Computed values

| Crystal | Space group | System | Functional | Remark | Average volume per atom [Å³/atom] | experimental value |
|---|---|---|---|---|---|---|
| Ba2 C1 I2 N2 | C2/m | - | PET-OMAD-S (machine-learned potential) | - | 28.9 | - |
| intermetallic HfPd₃ | Pm3̄m | - | HSEsol | - | 15.4 | HfPd3 (P63/mmc): volume 15.57 Å³/atom (diffraction) |
| O2 Si1 | I4/m | - | hybrid DFT (HSE06) | - | 9.4 | O2 Si1 (P3121): volume 12.56 Å³/atom (diffraction) |
| Al1 Ge1 Pt2 Sr1 | I4̄m2 | - | DFT-PBEsol | - | 19.6 | - |
| intermetallic BaCaSnBi | Pmmm | - | DFT (r2SCAN) | - | 34.0 | - |
| HfCoV₂Ge₂ (hafnium cobalt vanadium germanide) | I4mm | - | DFT-PBEsol | - | 14.7 | - |
| Ge1 O3 Zn1 | Amm2 | uniaxial [010] strain of +1.6% | PET-OMat-S+D3(BJ) (machine-learned potential) | - | 14.6 | - |
| Gd3ScO | Pm-3m | - | MACE-MPA-0 (machine-learned potential) | not the ground state | 23.8 | - |
| K3 S3 Sb1 | R3m | - | MS2 | - | 30.6 | - |
| ScAgO | P4/nmm | - | DFT-PBEsol | - | 15.3 | - |
| intermetallic AgCuZnAl | P4mm | - | PET-OMat-S (machine-learned potential) | doubtful: it relaxed to a cell whose proportions differ from the given one's by over 8% | 14.7 | - |
| Al2 As1 In2 Sb3 | P4̄m2 | - | SevenNet-l3i5 (machine-learned potential) | - | 31.7 | - |
| Cs₂KCuF₆ double perovskite | - | biaxial ε∥ = -0.8%, (111) plane | MACE-MPA-0 (machine-learned potential) | - | 18.8 | - |
| intermetallic ScRhNiCd | F4̄3m | - | hybrid DFT (HSE06) | - | 15.7 | - |
| TiTe₂ (titanium telluride) | P6₃/mmc | - | r2SCAN+rVV10+SOC | - | 27.3 | TiTe2 (P-3m1): volume 26.76 Å³/atom (diffraction) |
| intermetallic Au₃AgZn₄ | R3̄m | at 20 GPa | MACE-MPA-0 (machine-learned potential) | - | 14.3 | - |
| intermetallic BaPtAl₃ | I4mm | - | DFT-PBEsol | - | 21.7 | - |
| SrLaO₄ (strontium lanthanum oxide) | Cm | biaxial ε∥ = +2.25%, (100) plane | HSEsol | - | 16.3 | - |
| CdIn2GeO6 | R-3 | - | DFT (LDA) | - | 11.7 | - |
| MnP-type NiSi | Pnma | +4.5% biaxial strain in the (001) plane | DFT (LDA) | - | 11.9 | unstrained NiSi (Pnma): volume 12.10 Å³/atom (diffraction) |
| Ga2 N1 P1 | P4/mmm | - | DFT-PBEsol | - | 13.3 | - |
| Cd3 S1 Se2 | Immm | - | BEEF-vdW | - | 23.3 | - |
| intermetallic Pd₆Pt₂Ag | Immm | - | DFT (r2SCAN) | - | 15.2 | - |
| Cd3Hg2Zn3S8 | P3m1 | - | hybrid DFT (HSE06) | - | 23.5 | - |